DFT results

BaTiSi₂O₇ (space group P4bm, #100) by HSE => calculated Eg (direct) 5.27 eV, calculated band gap including spin-orbit coupling 5.24 eV
Fe₂OsBe₂Si₃ (space group P4/mmm, #123) by r²SCAN => crystallographic density Dx 8.02 g/cm3, energy above the convex hull of competing phases 92 meV per atom, cohesive energy (E_coh) 5.15 eV/atom, total density of states (TDOS) at EF 0.02 per eV per atom
Li₁₂Al₃Si₄ (space group I4̄3d, #220) by GGA-PBEsol => K0 36 GPa
LiLuMg₄S₆ (space group Fddd, #70), temperature: 300 by Boltzmann equation in PET-MAD, on a structure that the potential relaxed and DFT didn't => relative contribution of four-phonon processes to the scattering of heat-carrying modes at 300 K, from the Boltzmann transport equation with a machine-learned potential 8.0 %, phonon MFP at 50% of cumulative κL at 300 K from the Boltzmann transport equation with an MLIP 95.6 nm, MLIP lattice thermal conductivity in the a direction at 300 K from the phonon BTE 4.03 W/(m K), lattice thermal conductivity κb at 300 K from BTE calculations with an ML potential 3.42 W/(m K), MLIP-based BTE lattice thermal conductivity along c at 300 K 4.03 W/(m K)
HfMn6GaSn5 (space group P-6m2) by r2SCAN+DMFT at 600 K with a fixed double counting, paramagnetic, with an assumed rate for phonons => dc resistivity ρ at T = 600 K (DMFT) 224 μΩ cm, thermopower at 600 K from DMFT -2 uV/K
BaSi(PO₄)₂ (space group C2/m, #12) by r²SCAN => r2SCAN phonon thermal conductivity in the a direction at 600 K from Boltzmann transport theory 2.87 W/(m K), lattice thermal conductivity along the b axis at 600 K (BTE, r2SCAN) 4.30 W/(m K), lattice thermal conductivity along the c axis at 600 K (BTE, r2SCAN) 1.66 W/(m K), mean free path above which phonons carry half of the heat at 600 K (Boltzmann transport, r²SCAN) 2.3 nm, isotopically pure average lattice thermal conductivity at 600 K (r2SCAN, BTE) 2.94 W/(m K), four-phonon scattering rate of heat-carrying phonons normalized to their total rate at 600 K (Boltzmann equation, r2SCAN functional) 18.0 %
Y₂AlGe₂ (space group P4/mbm, #127) by r²SCAN => total magnetic moment per atom 0.00 μ_B/atom
KAgSe (space group Cmcm, #63) by r2SCAN+rVV10 => cell volume per atom 28.2 Å³/atom [experimental value: KAgSe (P4/nmm): volume 25.84 Å³/atom (diffraction)]
Tb₂MgNi₆Al₈Si (space group Cmmm, #65) by GGA-PBEsol => cell volume per atom 15.0 Å³/atom
MgInAlO₄ (space group P2/m, #10) by r²SCAN => calculated energy gap 3.37 eV
Re₃Cu₃As₄ (space group R3̄, #148) by HSE => calculated Eg (direct) 0.54 eV
As₂Se₅ (space group Fdd2, #43) by a fit to the RPA's screening (on r2SCAN's bands) => inverse screening length 1.15 Å⁻¹